{"compound": "SO2Cl2", "space_group": "Fdd2", "method": "HSE06+D3", "calculated band gap [eV]": 5.92}
{"compound": "orthorhombic Zr2CoNi3Ge3", "space_group": "Amm2", "system": "(001) in-plane biaxial strain of +2%, no out-of-plane cell relaxation", "method": "r2SCAN", "calculated band gap [eV]": 0.00}
{"compound": "trigonal BiSF", "space_group": "P3m1", "method": "HSE06+D3", "remark": "doubtful: it relaxed to a cell whose proportions differ from the given one's by over 8%", "calculated band gap [eV]": 2.27}
{"compound": "monoclinic BaTa2Se2S4", "space_group": "Cm", "method": "evGW0@r²SCAN", "calculated band gap [eV]": 2.10}
{"compound": "orthorhombic Ru3Co", "space_group": "Imm2", "method": "HSE03", "calculated band gap [eV]": 0.00}
{"compound": "rhombohedral Cd4Be3S6Se", "space_group": "R3m", "method": "HSE06", "calculated band gap [eV]": 1.84}
{"compound": "rhombohedral Ga4Al3P3Sb4", "space_group": "R3m", "system": "+0.8% biaxial strain parallel to (0001)", "method": "r2SCAN", "calculated band gap [eV]": 0.00}
{"compound": "In2O", "system": "two-dimensional structure", "method": "r²SCAN+rVV10", "calculated band gap [eV]": 0.00}
{"compound": "trigonal Ba3Fe2SnO9", "space_group": "P-3m1", "method": "HSE06", "calculated band gap [eV]": 0.00}
{"compound": "monoclinic SbI3", "space_group": "C2/m", "method": "rVV10", "calculated band gap [eV]": 1.73, "measured": "SbI3 (R-3): band gap 2.2 eV"}
{"compound": "BaPd2Sb2", "space_group": "I4/mmm", "system": "+3.6% uniaxial strain along [100]", "method": "r2SCAN", "calculated band gap [eV]": 0.00}
{"compound": "triclinic TiSSe4O12", "space_group": "P-1", "method": "HSE06", "calculated band gap [eV]": 2.79}
{"compound": "orthorhombic ordered Sc4Sn0.5Si1.5N", "space_group": "Amm2", "method": "HSE06", "calculated band gap [eV]": 0.00}
{"compound": "rhombohedral CaIn2CdCl6", "space_group": "R3", "method": "HSE06", "calculated band gap [eV]": 4.42}
{"compound": "monoclinic GeS2", "space_group": "P2_1/c", "system": "cell parameters taken from SiS2", "method": "Hartree-Fock", "calculated band gap [eV]": 9.63, "measured": "unstrained GeS2 (amorphous): optical gap 3.15 eV"}
{"compound": "trigonal Ti2Co4Al3", "space_group": "P-3m1", "method": "HSE06", "calculated band gap [eV]": 0.00}
{"compound": "tetragonal TaNb6", "space_group": "I4/mmm", "system": "+2.4% biaxial strain parallel to (001)", "method": "PBEsol", "calculated band gap [eV]": 0.00}
{"compound": "monoclinic TiRh2Al5", "space_group": "Cm", "method": "r²SCAN+rVV10", "calculated band gap [eV]": 0.00}
{"compound": "Ti3VB4", "space_group": "Cm", "method": "HSE06", "calculated band gap [eV]": 0.00}
{"compound": "orthorhombic Fe2CoNi2Ir7", "space_group": "Cmm2", "method": "PBEsol", "calculated band gap [eV]": 0.00}
{"compound": "triclinic C28H26N4S4", "space_group": "P-1", "method": "HSE06+D3(BJ)", "remark": "doubtful: the cell isn't fully relaxed", "calculated band gap [eV]": 1.28}
{"compound": "Au2AgIn", "space_group": "I4/mmm", "method": "HSE06", "calculated band gap [eV]": 0.00}
{"compound": "hexagonal RbErS2", "space_group": "P6_3/mmc", "method": "HISS", "calculated band gap [eV]": 3.66}
{"compound": "orthorhombic ordered Mg0.5Zn0.5GaAlO4", "space_group": "Imm2", "system": "-1% biaxial strain parallel to (001)", "method": "HSE06", "calculated band gap [eV]": 5.49}
{"compound": "orthorhombic Ti5Mo6Cu", "space_group": "Immm", "method": "HSE06", "calculated band gap [eV]": 0.00}
{"compound": "monoclinic Y6C2N", "space_group": "C2/m", "system": "+1.5% biaxial strain parallel to (010)", "method": "PBEsol", "calculated band gap [eV]": 0.00}
{"compound": "monoclinic PdGeS3", "space_group": "C2/m", "method": "MVS", "calculated band gap [eV]": 1.27}
{"compound": "rhombohedral ordered CuAl0.5Ga0.5O2", "space_group": "R-3m", "method": "HSE12s", "calculated band gap [eV]": 3.26, "measured": "CuAl0.5Ga0.5O2 (alloy, R-3m): band gap 2.84 eV (optical absorption)"}
{"compound": "orthorhombic TiAlMo5", "space_group": "Fmm2", "method": "rev-vdW-DF2", "calculated band gap [eV]": 0.00}
{"compound": "orthorhombic Ti3MoCo2Si3", "space_group": "Amm2", "system": "-2% biaxial strain parallel to (001)", "method": "HSEsol+SOC", "calculated band gap [eV]": 0.00}
{"compound": "trigonal Ga2Al2NAs3", "space_group": "P3m1", "method": "B3PW91", "calculated band gap [eV]": 0.44}
{"compound": "orthorhombic SrMg2O3", "space_group": "Immm", "system": "cell parameters taken from BaMg2O3", "method": "SCAN0", "calculated band gap [eV]": 5.65}